Computed values

CaFeO2Cl(100) surface (space group C2/m, no. 12), 4.7 Å film; PBEsol (remark: not the ground state); net magnetic moment μ 0.70 μ_B/atom
Sr3PdGa3 (space group P-1), neutral Ga vacancy (next to 2 Ga), 28-atom cell; r²SCAN+SOC; electronic density of states near the Fermi level (within about 0.4 eV) 0.660 states/eV per atom
rosiaite-type PbSb2O6; SCAN; V/N 14.6 Å^3/atom [lab value: volume = 14.49 Å³/atom (diffraction)]
NbP2 (niobium phosphide) (space group C2/m, no. 12), (010) surface plane, 6.5 Å film; PET-OMat-S (machine-learned potential); E_surf 1.62 J/m2
HfTa4CN3 (space group Cm); SG4; E_f -1.04 eV per atom
AsS2 (space group C2, no. 5), 2D form, 1 layer; optB88-vdW; VBM depth below vacuum 5.87 eV
YGaSe2 (yttrium gallium selenide) (space group R3m, no. 160); PBEsol; G_Hill 24.15 GPa; Hill Young's modulus E_H 60.43 GPa; ν_VRH 0.251; aggregate compressional wave velocity V_P 3.703 km/s; shear sound speed (polycrystalline) 2.135 km/s; Debye temperature Θ_D from the average sound velocity 242.0 K
α′-Ag3In(311) surface (space group Pm-3m, no. 221), 6.2 Å film; r²SCAN; average nearest-neighbor distance ⟨d_NN⟩ 2.850 Å; film thickness (nucleus to nucleus) 5.060 Å; separation of the closest pair of atoms 2.831 Å
MgGa2Te4 (magnesium gallium telluride) (space group R-3m, no. 166), neutral Mg-on-Te antisite defect (4-fold site), 28-atom cell, from the pure elements; SCAN+rVV10 (remark: doubtful: it includes the strain energy of another functional's geometry); defect formation energy 2.10 eV
intermetallic Sc4ZrNi2Bi (space group Fmmm, no. 69), Sb replacing Bi, 1 in 4; mBEEF; electronic density of states near the Fermi level (within about 0.4 eV) 0.985 states/eV per atom
GaBNP, In substituting for Ga in a sheet, 1 in 8; HSE06 (remark: doubtful: it includes the strain energy of another functional's geometry); substitution energy 0.98 eV
Ir2Zn2B (iridium zinc boride) (space group P4/mbm, no. 127), (100) surface plane, 11.3 Å film; MS-PBEl (remark: doubtful); electronic density of states near the Fermi level (within about 0.2 eV) 0.392 states/eV per atom
Ba2CN2I2(010) surface (space group C2/m, no. 12), 9.5 Å film; r²SCAN; E_surf 0.27 J/m2
Ba2SeTe (space group R-3m), (11-20) surface, 19.0 Å film; PBEsol; electron affinity 2.62 eV
Co6ZnCd2Si3 (cobalt zinc cadmium silicide) (space group Cmmm, no. 65); r²SCAN+rVV10; computed band gap 0.00 eV
SrNi4O8 (strontium nickel oxide) (space group R-3m, no. 166), Be replacing O (site 1 of 2), 1 in 16; HISS; electronic density of states near the Fermi level (within about 0.4 eV) 0.000 states/eV per atom; net μ_spin per cell 6 μB; maximum spin magnetic moment on a single atom 1.747 μB
Sc3Ag3InSe8 (scandium silver indium selenide) (space group R-3m, no. 166), neutral Sc interstitial, 30-atom cell, from the pure elements; r²SCAN; defect formation energy -4.60 eV
intermetallic Sc3Ru2Au (space group P4/mmm, no. 123); r²SCAN; a 3.267 Å; c-axis lattice parameter 9.672 Å
ScGe2TaO8 (space group I-4m2), N substituting for O (site 1 of 2), 1 in 32; r²SCAN (remark: doubtful); computed maximum gap around the Fermi energy 2.332 eV
CaCO3-IIIb(010) surface (space group P-1, no. 2), 12.1 Å film; PBEsol; E_surf 0.43 J/m2 [lab value: CaCO3 (R-3c): surface energy = 0.23 J/m² (experimental)]
Cu3AsS4 (space group I-42m, no. 121), In replacing As, 1 in 4; HSE12; electronic density of states near the Fermi level (within about 0.4 eV) 0.287 states/eV per atom
PuIn3 (space group Pm-3m), neutral In-on-Pu antisite, 32-atom cell; BEEF-vdW; electronic density of states near the Fermi level (within about 0.4 eV) 1.478 states/eV per atom; degree of spin polarisation around E_F 3.04 %; net μ_spin per cell 4.883 μB; maximum spin magnetic moment on a single atom 5.541 μB
chalcopyrite ZnSnSb2; PET-MAD-S 1.6 (machine-learned potential); incompressibility 45 GPa [lab value: bulk modulus = 52.6 GPa (polycrystal, from pulse-echo speeds of sound extrapolated to zero porosity)]
intermetallic Mo3Ru (space group Pm-3n, no. 223), Co replacing Ru, 12.5% Co; MGGAC; electronic density of states near the Fermi level (within about 0.4 eV) 1.016 states/eV per atom; degree of spin polarisation around E_F -0.34 %; net μ_spin per cell 3.377 μB; maximum spin magnetic moment on a single atom 1.981 μB